Co$_8$Ta$_3$Mo in P3m1
functional: MACE-MPA-0 (machine-learned potential)
E$_f$: -0.17 eV per atom

molybdenum in Im$\bar{3}$m
functional: DFT (PBE)
compression modulus: 261 GPa
expt.: bulk modulus = 263 GPa (bcc, polycrystal)

tantalum nitride in P6$_3$mc
functional: r2SCAN meta-GGA
remark: without LO-TO splitting
ω$_{max}$(Γ): 660 cm^-1

europium hexaboride in Pm$\bar{3}$m
functional: r2SCAN meta-GGA
total magnetic moment per atom: 0.98 μB per atom
expt.: net moment = 1 μB/atom

SnGe in F-43m
functional: PET-OMat-S (machine-learned potential)
G$_{VRH}$: 27.20 GPa
aggregate Young's modulus Y (VRH): 67.51 GPa
elastic stiffness c11: 67.76 GPa
elastic stiffness c12: 31.29 GPa
elastic stiffness c44: 35.56 GPa

K2NiF4-type MnSr$_2$O$_4$
functional: DFT (PBEsol)
remark: not the ground state; doubtful
DOS within ~0.2 eV of E$_F$: 0.088 states/eV per atom
spin polarisation near the Fermi level: 98.45 %

Co2PCl in P3m1
functional: PET-OMat-S (machine-learned potential)
elastic stiffness c44: 5.45 GPa
Poisson's ratio (Hill): 0.407

cubic tin dioxide in Pa$\bar{3}$
functional: DFT (PBEsol)
compression modulus: 212 GPa
expt.: bulk modulus = 307 GPa (powder, diamond-anvil X-ray diffraction)

Eu$_4$OI$_6$ in P6$_3$mc
functional: PBE+U
lattice parameter a: 10.57 Å
unit cell dimension c: 8.146 Å
expt.: a = 10.404, c = 7.996 Å (293 K, diffraction)

Pb$_4$GeSeTe$_4$ in R3m, -1.6% biaxial strain in the (0001) plane
functional: MACE-MPA-0 (machine-learned potential)
mean atomic volume: 32.4 A^3/atom

In$_2$AuAg$_5$ in C222, +1.6% uniaxial strain along [010]
functional: DFT (PBEsol)
lattice parameter a: 5.776 Å
b: 8.508 Å
unit cell dimension c: 5.794 Å
density: 11.27 g/cm^3
average nearest-neighbor distance: 2.888 Å
minimum first-shell distance around Ag: 2.888 Å

W2Mo2Se3Te5 in Pm, +0.75% biaxial strain in the (001) plane
functional: PBE+D3(BJ)
DOS within ~0.4 eV of E$_F$: 0.311 states/eV per atom
strain-induced change in total energy: 1.440 meV per atom
average in-plane stress (tensile positive): 1.326 GPa

Ge2SSe in R-3m
functional: DFT (PBE)
mean atomic volume: 21.4 A^3/atom

Ir2PdNiSi4 in Pm
functional: MACE-MPA-0 (machine-learned potential)
remark: without LO-TO splitting
ω$_{max}$(Γ): 400 cm^-1

ordered Sn$_{0.125}$Si$_{0.375}$Ge$_{0.5}$ in Amm2, at 4 GPa
functional: DFT (PBE)
lattice parameter a: 3.993 Å
b: 8.008 Å
unit cell dimension c: 11.31 Å
density: 4.531 g/cm^3
average nearest-neighbor distance: 2.414 Å
minimum first-shell distance around Ge: 2.369 Å

ordered Ba$_{0.5}$Sr$_{0.5}$ZrO$_3$ in Amm2, +2.4% uniaxial strain along [001]
functional: HSE06 hybrid DFT
calculated band gap: 4.77 eV

Al$_3$NiCo in R3m, -3% biaxial strain in the (0001) plane, other dimensions held
functional: DFT (PBEsol)
average nearest-neighbor distance: 2.458 Å
minimum first-shell distance around Co: 2.410 Å
first-shell Co bond distance (max.): 2.645 Å

sodium disulfide in F$\bar{4}$3m
functional: DFT (PBE)
density: 1.433 g/cm^3
average nearest-neighbor distance: 2.747 Å
lattice parameter a: 6.343 Å
minimum Na–neighbor distance d$_{min}$: 2.747 Å
expt.: NaS (α, Na2O2 type, P-62m): density = 2.01 g/cm³

In$_4$SiO$_8$ in C2/m, at 1.5 GPa
functional: mBJ
remark: doubtful
directional harmonic mean hole mass ⟨1/m$_h$*⟩⁻¹: 6.088 mₑ

fluorite-type cobalt disilicide
functional: MACE-MPA-0 (machine-learned potential)
compression modulus: 194 GPa
expt.: CoSi2 (Fm-3m): bulk modulus = 158 GPa (298 K, 660 A film on Si(100), from fitted C11 and C12, Brillouin scattering)

In3AsSb2 in Imm2
functional: WC
remark: doubtful: it includes the strain energy of another functional's geometry
E$_f$: -0.10 eV per atom

Sc6TiTe2 in P-62m, on the lattice of Sc6NiTe2
functional: DFT (PBEsol)
average nearest-neighbor distance: 2.835 Å
average distance from the Ti site to its 6 nearest neighbors: 2.666 Å

ordered Sn$_{0.4}$Si$_{0.1}$Ge$_{0.5}$ in Imm2
functional: LAK
remark: doubtful: it includes the strain energy of another functional's geometry
E$_f$: 0.11 eV per atom

YSc in P-6m2, -1.2% biaxial strain in the (0001) plane
functional: SCAN
mean atomic volume: 28.4 A^3/atom

MoTaSe$_2$Te$_2$ in P3m1, +2.4% biaxial strain in the (0001) plane, other dimensions held
functional: rev-vdW-DF2
DOS within ~0.2 eV of E$_F$: 0.523 states/eV per atom
strain-induced change in total energy: 13.62 meV per atom
average in-plane stress (tensile positive): 3.775 GPa

M'-YTaO4 in P2/c, +1.6% biaxial strain in the (001) plane, other dimensions held
functional: DFT (PBE)
remark: without LO-TO splitting
ω$_{max}$(Γ): 771 cm^-1
expt.: unstrained YTaO4 (M' (modified monoclinic), P2/c): highest zone-centre phonon = 818 cm⁻¹ (powder, Raman-active modes only, Raman spectroscopy)

ScGaAl2N4 in P3m1
functional: DFT (PBEsol)
lattice parameter a: 3.216 Å
unit cell dimension c: 10.37 Å
density: 4.019 g/cm^3
average nearest-neighbor distance: 1.932 Å
minimum first-shell distance around Sc: 2.006 Å
first-shell Sc bond distance (max.): 2.141 Å

InAuI$_4$ in C2/m, at 3 GPa
functional: PBE+D3(BJ)
mean atomic volume: 31.1 A^3/atom

Zn$_3$CaS$_3$Se in P3m1
functional: DFT (PBEsol)
mean atomic volume: 22.4 A^3/atom

InGa4AlP6 in Cm
functional: GFN1-xTB (tight binding)
compression modulus: 71 GPa

β-bismuth trifluoride, -4.5% biaxial strain in the (001) plane, other dimensions held
functional: PET-OMAD-S (machine-learned potential)
strain-induced change in total energy: 45.40 meV per atom
average in-plane stress (tensile positive): -13.02 GPa

SnGe$_2$C in R3m
functional: rev-vdW-DF2
mean atomic volume: 20.3 A^3/atom